Task: estimate the DFT (PBEsol) result for ordered ZnS0.5Se0.5 (P63mc).
Answer: average volume per atom 20.7 Å³/atom

Q: What does DFT (PBEsol) give for SnS2 (Fd-3m) (remark: without LO-TO splitting)?
A: The maximum zone-center phonon frequency (no LO-TO splitting) is 315 cm-1.
In experiments on SnS2 (P-3m1), the highest zone-centre phonon is 339 cm⁻¹ (single crystal, room-temperature far-infrared reflectivity).